- Zn₃Cd₂MgO₆ (Cm), -1.5% uniaxial strain along [001]: DFT-LDA calculated energy band gap 0.38 eV
- NiCoRu₂ (P3m1): DFT (PBEsol) net spin moment 0.49 μB/atom
- CrPtS4 (P2/m): rev-vdW-DF2 net spin moment 0.40 μB/atom
- Ga₂PAs (Cm), on the lattice of In2PAs: PET-OMat-S+D3(BJ) (machine-learned potential) isotropic shear modulus μ (Hill approximation) 32.61 GPa, Hill-averaged Young's modulus 62.98 GPa, Poisson's ratio from the Hill-averaged bulk and shear moduli -0.034, longitudinal acoustic velocity (polycrystalline average) 4.093 km s⁻¹, polycrystalline shear wave velocity 2.941 km s⁻¹, Debye temperature from elastic constants 315.6 K
- Al₃Ni₂Co (P4/mmm): r2SCAN meta-GGA net spin moment 0.09 μB/atom
- Pb₃Se₂Te (C2/c): GFN1-xTB (tight binding) atomic volume 27.2 Å³/atom
- In₄NPAs₂ (Pm): PET-OMAD-S (machine-learned potential) (remark: without LO-TO splitting) highest phonon wavenumber at q = 0 (without LO–TO splitting) 476 cm-1
- NiMnSrF₇ (C2): PBE+U lattice parameter a 10.58 Å, b-axis length 9.605 Å, cell length c 5.667 Å, angle β between the conventional lattice vectors a and c 115.9 deg
- Pb₃SiS₈ (R3̄m): DFT-LDA heat of formation -0.23 eV per atom
- Rb₂ClBr (P4/mmm): DFT (PBE) atomic volume 34.4 Å³/atom
- InScO₃ (R3̄), +1% biaxial strain in the (0001) plane, other dimensions held: DFT (PBEsol) calculated energy band gap 2.82 eV
- niobium monophosphide (NbP) (I4₁md), +3% biaxial strain in the (110) plane: DFT (PBEsol) (remark: without LO-TO splitting) highest phonon wavenumber at q = 0 (without LO–TO splitting) 372 cm-1 [expt.: unstrained NbP (I41md): highest zone-centre phonon = 391 cm⁻¹ (single crystal, Raman at room temperature)]